First-principles data

crystal, space group, case, functional, remark, result, observed
Ir2Au, I4/mmm, -, PET-OMAD-S (machine-learned potential), -, elastic modulus C44 99.80 GPa; ν (Hill average) 0.315; polycrystalline P-wave velocity 4.352 km s⁻¹; polycrystalline shear wave velocity 2.262 km s⁻¹; elastic Debye temperature θD 305.3 K, -
Ra2Mg4Se3S3, C2, -, GGA-PBEsol, -, volume 24.9 Å3/atom, -
KZnAuSe2, Cmme, -, GGA-PBEsol, -, enthalpy of formation -0.65 eV/atom, -
K2Li2SeTe, P4mm, uniaxial strain ∥ [110]: -2.4%, r2SCAN+D3(BJ), -, energy difference ΔE with respect to the unstrained lattice 2.285 meV per atom; σ_uniaxial (tensile > 0) -1.180 GPa, -
CdHg3ZnSTe4, Cm, -, r²SCAN, -, volume 31.7 Å3/atom, -
GeSi4C5, R3m, -, AM05, doubtful: it includes the strain energy of another functional's geometry, enthalpy of formation -0.11 eV/atom, -
HfV2S4Se2, P-3m1, -, r2SCAN+rVV10, without LO-TO splitting, maximum zone-center phonon frequency (no LO-TO splitting) 357 1/cm, -
LiAgCdSiSe3Te, P1, -, MACE-MPA-0 (machine-learned potential), -, enthalpy of formation -0.54 eV/atom, -
LaCo2Ga2B, P4/mmm, sheared by +2.25% between the [100] and [001] axes, PET-OMat-S (machine-learned potential), -, minimum optical phonon frequency ω_min at the Γ point (imaginary modes negative) 105.3 1/cm, -
HgP2, Pna2_1, uniaxial strain ∥ [001]: -0.75%, GGA-PBEsol, -, static dielectric constant 16.0, -
MgCdO2, R-3m, "(0001) biaxial strain, ε = +2.4%", PBEsol+D3(BJ), -, calculated band gap 1.30 eV, -
Ba2Pb2As2O, I4/mmm, -, MACE-MPA-0 (machine-learned potential), -, enthalpy of formation -0.95 eV/atom, -
Ba2Sc2O5, C2/m, on the lattice of Ba2In2O5, GGA-PBEsol, without LO-TO splitting, maximum zone-center phonon frequency (no LO-TO splitting) 585 1/cm, -
Mo4Pt, R-3m, -, GGA-PBEsol, -, "bulk resistivity × MFP, c direction 9.163 10⁻¹⁶ Ω m²; ν (Hill average) 0.335; polycrystalline P-wave velocity 5.718 km s⁻¹; polycrystalline shear wave velocity 2.848 km s⁻¹; elastic Debye temperature θD 383.0 K", -
RhPtNiAl3, P3m1, "(0001) biaxial strain, ε = -4.5%", HISS, -, DOS within ~0.2 eV of EF 0.371 states/eV per atom, -
NbRhSn, F-43m, -, HSE, -, calculated band gap 1.32 eV, -
Co5Si, Cmmm, -, HSE, -, calculated band gap 0.00 eV, -
CsRbLu2O4, P-6m2, -, r²SCAN, -, minimum optical phonon frequency ω_min at the Γ point (imaginary modes negative) 37.56 1/cm; average high-frequency dielectric constant 3.749; directionally averaged long-wavelength refractive index 1.936; linear birefringence (e-ray index minus o-ray index) -0.076, -
1T-MoTe2, P-3m1, on the lattice of VTe2, BEEF-vdW, doubtful: it relaxed to a cell whose proportions differ from the given one's by over 8%; without LO-TO splitting, maximum zone-center phonon frequency (no LO-TO splitting) 235 1/cm, unstrained MoTe2 (P63/mmc): highest zone-centre phonon 290 cm⁻¹ (micro-Raman)
AuInBi, P6_3mc, -, WC, -, calculated band gap 0.00 eV, -
NaSbSe2, R-3m, "(11-20) biaxial strain, ε = -1.5%", Hartree-Fock, -, volume 27.2 Å3/atom, -
Mg2ZnO3, P-3m1, -, PET-OMat-S+D3(BJ) (machine-learned potential), -, volume 9.5 Å3/atom, -
ScPtF6, P-1, -, PET-OMat-S (machine-learned potential), -, minimum optical phonon frequency ω_min at the Γ point (imaginary modes negative) 90.32 1/cm, -
ScYAl2N4, P2/m, -, DFT-LDA, -, enthalpy of formation -1.76 eV/atom, -
BeAg2Br4, I-42m, -, GFN1-xTB (tight binding), -, average electron effective mass 0.58 mₑ, -
Bi4Sb2S3, P-3m1, -, PET-MAD-S 1.6+D3(BJ) (machine-learned potential), -, enthalpy of formation -0.17 eV/atom, -
Cs3RbTe4, Pm, -, HSE, -, calculated band gap 1.77 eV, -
Au2InGaSe4, I-4, -, HISS+SOC, -, average electron effective mass 0.05 mₑ, -
RbNbCl6, R-3, P = 8 GPa, GAM, -, calculated band gap 2.04 eV, -
Na2GeMoN4, I-4, -, r2SCAN+D3(BJ)-ATM, -, average electron effective mass 0.68 mₑ, -
Ni2GaGe, P6_3/mmc, -, r²SCAN, -, mass per unit volume 8.399 g/cm^3; mean nearest-neighbour distance 2.413 Å; a-axis lattice constant 4.004 Å; unit-cell parameter c 7.397 Å; Ge-site bond length averaged over the 8 nearest neighbours 2.581 Å, -
A15 V3Al, -, -, optB86b-vdW, -, DOS within ~0.2 eV of EF 1.864 states/eV per atom; DOS spin polarization near EF 1.21 %; largest local magnetic moment (spin contribution) 0.153 Bohr magnetons, -